Calculated properties

Compound & Space group & expt. & Functional & Mean atomic volume [Å³ per atom] \\
\hline
Co4Nb2O9 & P-3c1 & volume = 10.96 Å³/atom (diffraction) & B3LYP & 11.2 \\